First-principles data

crystal & symmetry & theory & volume [Å³/atom] & experimental value \\
\hline
SrAs2O6 & P-31m & DFT-r2SCAN & 12.5 & - \\
orthorhombic Au1 Bi1 Na2 & Cmcm & r2SCAN+rVV10 & 26.0 & - \\
orthorhombic Cu3 S4 Zr1 & Amm2 & DFT-r2SCAN & 18.0 & - \\
WMo3 & Cmcm & DFT-r2SCAN & 15.7 & - \\
K2TlInCl4 & P2/m & r2SCAN+rVV10 & 31.2 & - \\
orthorhombic Al1 Si3 Ti2 & Amm2 & DFT-r2SCAN & 14.5 & - \\
Rb3TlAs2 & Ibam & r2SCAN+rVV10 & 36.9 & - \\
orthorhombic Ba3 Sr13 & Amm2 & DFT-r2SCAN & 57.3 & - \\
triclinic C$_{24}$H$_{24}$MnN$_2$O$_8$ & P-1 & r2SCAN+rVV10 & 8.7 & - \\
tetragonal Bi1 Fe1 O6 Sr2 & I4/m & r2SCAN+U & 13.2 & - \\
hexagonal Co3 Cr2 Ir3 & P-6m2 & DFT-r2SCAN & 12.8 & - \\
monoclinic Eu$_2$Mo$_3$O$_{12}$ (europium molybdate) & C2/c & DFT-r2SCAN & 13.9 & volume = 13.86 Å³/atom (300 K, diffraction) \\
Au8Zn2Sn & C2/m & DFT-r2SCAN & 17.6 & - \\
NiSnPoO & P4/nmm & r2SCAN+rVV10 & 23.3 & - \\
trigonal Mg1 Na1 O8 S2 & P-3m1 & DFT-r2SCAN & 12.7 & - \\
CuPdTe2 & C2/m & DFT-r2SCAN & 22.7 & - \\
SrTa2F11 & Ibam & DFT-r2SCAN & 15.3 & - \\
TiTaGe2As2 & P4mm & DFT-r2SCAN & 16.7 & - \\
tetragonal Au1 In2 Pt2 & P4/mbm & DFT-r2SCAN & 18.6 & - \\
Ag6Se2S & C2/c & DFT-r2SCAN & 24.0 & - \\
V3Rh7 & C2/m & DFT-r2SCAN & 13.5 & - \\
cubic Hf1 Ni4 Ti1 & F-43m & DFT-r2SCAN & 12.9 & - \\
YCo6Sn6 & P6/mmm & DFT-r2SCAN & 16.8 & - \\
Bi2MgMnS4Br2 & C2/m & DFT-r2SCAN & 23.9 & - \\
tetragonal Co1 Pd3 Zn4 & P4/mmm & DFT-r2SCAN & 13.5 & - \\
monoclinic C3 Hf2 Sb3 Zr4 & C2/c & DFT-r2SCAN & 17.8 & - \\
tetragonal Au1 Nd1 Sb2 & P4/nmm & r2SCAN+rVV10 & 25.1 & - \\
Y4ScIn3 & R-3m & DFT-r2SCAN & 27.2 & - \\
monoclinic Ga1 O6 Sr2 U1 & P2$_1$/c & r2SCAN+U & 13.6 & - \\
rhombohedral Co10 Ga5 Mn4 V1 & R-3m & DFT-r2SCAN & 11.6 & - \\
tetragonal Ge1 Sc1 V1 & I4/mmm & DFT-r2SCAN & 17.7 & - \\
rhombohedral N1 Sn1 Zr6 & R-3 & DFT-r2SCAN & 20.6 & - \\